PET-OMAD-S (machine-learned potential) predicts that In4Al2N5P (Cm) ((001)-plane biaxial strain: +1.2%) has a volume of 15.3 Å³/atom.

DFT-PBE predicts that a nanosheet of SnPtSe2S2 (ε_biax = +4.5% in plane) (remark: without LO-TO splitting) has a highest zone-center phonon frequency of 304 cm-1.

DFT-PBEsol predicts that Li6S2HBr (C2) has a hole mass (harmonic mean over directions) of 1.322 m_e.

rigid-ion Morse (force field) gives Ba4Zr3SnO12 (barium zirconium tin oxide) (P4/mmm) (+2% biaxial strain parallel to (001), zero out-of-plane strain) (remark: without LO-TO splitting) a highest zone-center phonon frequency of 807 cm-1.

As measured, GaAs (F-43m) has a bulk modulus of 75.5 GPa (zincblende, 300 K). PBE+D3(BJ) predicts that zinc blende GaAs has a bulk modulus of 68 GPa.

When Au (Fm-3m) is measured, a = 4.08 Å (fcc) and the density is 19.3 g/cm³ (pure). DFT-PBEsol predicts that Au (Fm-3m) has a lattice constant a of 4.103 Å, a density of 18.94 g/cm³ and a mean distance to the nearest neighbour of 2.901 Å.

EAM (force field) gives Ag3Au5 intermetallic (I4/mmm) a lowest optical phonon at the zone centre (negative if imaginary) of 49.50 cm⁻¹.

vdW-DF-cx predicts that Sn3Si3C4Ge2 (P3m1) (-0.5% uniaxial strain along [1-100]) has a density of states within about 0.4 eV of the Fermi level of 0.148 states/eV per atom.

DFT-PBEsol predicts that ScGaAl2N4 (scandium gallium aluminum nitride) (Cm) has a hole mass (harmonic mean over directions) of 2.191 m_e, a shear modulus (Hill average) of 79.01 GPa, a Young's modulus (Hill average) of 206.6 GPa, a Poisson's ratio (Hill average) of 0.307 and a longitudinal speed of sound in a polycrystal of 8.409 km/s.

DFT-PBEsol gives RuRh (R-3m) a density of 12.63 g/cm³, a mean distance to the nearest neighbour of 2.662 Å, a lattice constant a of 2.662 Å, a lattice constant c of 13.11 Å and a mean distance from the Rh site to its 12 nearest neighbours of 2.666 Å.

SCAN predicts that Hg2Sb2O5 (P-3m1) has a density of states within about 0.2 eV of the Fermi level of 0.172 states/eV per atom.

PBE+D3(BJ) gives HfSSe (P3m1) ((0001)-plane biaxial strain: -1.5%) a lowest optical phonon at the zone centre (negative if imaginary) of 110.4 cm⁻¹.

DFT-PBEsol predicts that Cd3Zn2S3Se2 (Cm) (uniaxial strain ∥ [001]: +2.25%) has a volume of 23.9 Å³/atom.

MACE-MPA-0 (machine-learned potential) gives In3Ga2AlSb6 (indium gallium aluminum antimonide) (Cm) a lowest optical phonon at the zone centre (negative if imaginary) of 38.05 cm⁻¹.

DFT-r2SCAN predicts that ThRu2Ge2 (thorium ruthenium germanide) (I4/mmm) (uniaxial strain ∥ [110]: +1.6%) has a lattice constant a of 4.315 Å, a lattice constant c of 9.867 Å, a density of 10.47 g/cm³, a mean distance to the nearest neighbour of 2.617 Å, a shortest distance from Ge to its first shell of neighbours of 2.451 Å and a longest distance from Ge to its first shell of neighbours of 2.607 Å.

When SrRuO3 (orthorhombic perovskite, Pnma) at ambient pressure is measured, the density is 6518 kg/m³. DFT-PBE gives cubic SrRuO3 (Pm-3m) (at 6 GPa) (remark: not the ground state) a lattice constant a of 3.926 Å, a density of 6.497 g/cm³, a mean distance to the nearest neighbour of 2.125 Å, a shortest distance from Sr to its first shell of neighbours of 2.776 Å, a longest distance from Sr to its first shell of neighbours of 2.776 Å and a change in volume of -3.468 %.